DFT results

DFT-PBE run on manganese ditelluride (MnTe₂) (Pa3̄), (0 0 1)-oriented surface, thickness t = 12.6 Å finished: work function = 4.4 eV
revPBE run on MoWS2Se2, sheet (remark: doubtful) finished: ionization energy = 5.7 eV
HSEsol run on CdZn3O4 (P3m1), (11-20) surface, 8.2 Å film finished: ionization energy = 7.0 eV
PBE+D3(BJ) run on α-SnO (P4/nmm), sheet, 4 layers finished: mean distance to the nearest neighbour = 2.243 Å, height between the outermost atoms = 16.68 Å, mean spacing of the layers = 4.777 Å
vdW-DF-cx run on Hg₂Y₂Cs₂SeS₅ (Amm2) finished: hole mass (harmonic mean over directions) = 0.579 m_e, energy of mixing from CsYHgSe3 and CsYHgS3 in the Cmcm structure = 7.323 meV/atom
DFT-HSE06 run on Al₂Ga₂InAs₅ (Cm), neutral aluminum vacancy defect (site 1 of 2), 30-site supercell finished: calculated widest gap near the Fermi level = 0.502 eV, calculated gap between filled and empty levels = 0.000 eV, net spin moment of the cell = 0.999 μB, largest spin moment on one atom = 0.148 μB
PET-OMat-S (machine-learned potential) run on MoNb(0 1 0) surface (Cmmm), thickness t = 9.1 Å finished: surface energy = 2.4 J/m2
DFT-PBEsol run on CuAu-ordered Al₀.₅Ga₀.₅N, substitutional silicon on the aluminum site, sublattice concentration 1/8 finished: calculated widest gap near the Fermi level = 2.757 eV, calculated gap between filled and empty levels = 0.000 eV
DFT-HSE06 run on Zr₂N₂ClBr (R3m), free-standing 2D crystal, 2-layer (remark: doubtful) finished: electron affinity = 4.7 eV
B3LYP run on α-silicon nitride finished: calculated widest gap near the Fermi level = 6.607 eV, calculated gap between filled and empty levels = 6.607 eV; vs experiment: optical gap 5.6 eV (powder, diffuse reflectance edge)
DFT-r2SCAN run on tetragonal BaFe2As2 (I4/mmm) (remark: doubtful) finished: density of states within about 0.4 eV of the Fermi level = 0.711 states/eV per atom
DFT-PBEsol run on fluorite-type LuH2 (Fm-3m), neutral H interstitial, 24-atom cell, H-rich finished: formation energy = -0.3 eV
DFT-HSE06 run on ordered Sc₀.₅Al₀.₅N (P4/mmm) finished: calculated band gap = 1.8 eV
HSE06@PBE run on lead oxalate (PbC₂O₄) (P1̄), free-standing 2D crystal, 2-layer finished: ionization energy = 6.7 eV
DFT-PBE run on WGeSi (I4mm), (100) surface, 9.8 Å film (remark: doubtful: it includes the strain energy of another functional's geometry) finished: surface energy = 2.2 J/m2
LDA (VWN) run on Cd2SSe (R-3m) finished: density of states within about 0.4 eV of the Fermi level = 0.167 states/eV per atom
RPBE run on FeCoPt (Imm2), (100) surface, 3.9 Å film finished: density of states within about 0.2 eV of the Fermi level = 1.167 states/eV per atom, spin polarisation near the Fermi level = -67.77 %, largest spin moment on one atom = 2.947 μB
DFT-r2SCAN run on zinc-blende gallium nitride(1 1 0) surface, thickness t = 11.1 Å finished: surface energy = 2.0 J/m2
DFT-r2SCAN run on ordered Ga₀.₄Al₀.₆P(0 1 0) surface (Cm), thickness t = 3.9 Å finished: electron affinity = 3.7 eV
DFT-r2SCAN run on Zr₈N₅ (P4̄m2), substitutional tin on the zirconium site (site 1 of 4), 12.5% Sn substitution finished: density of states within about 0.4 eV of the Fermi level = 0.417 states/eV per atom
DFT (LDA) run on AlGaAs2 (P4/mmm) finished: volume = 18 Å³/atom
DFT-PBE run on Cu₂HfSc (P4/mmm) finished: density of states within about 0.4 eV of the Fermi level = 0.985 states/eV per atom
DFT (LDA) run on perovskite cesium cadmium fluoride, substitutional indium on the cadmium site, sublattice concentration 1/8 finished: substitution energy = 0.5 eV
PET-OMAD-S (machine-learned potential) run on Si2CGe (R3m) finished: volume = 15 Å³/atom